Experimentally, ZrO2 (P42/nmc) has a volume of 11.16 Å³/atom (diffraction).
Q: What does DFT-LDA give for tetragonal ZrO2?
A: The average volume per atom is 10.8 A^3/atom.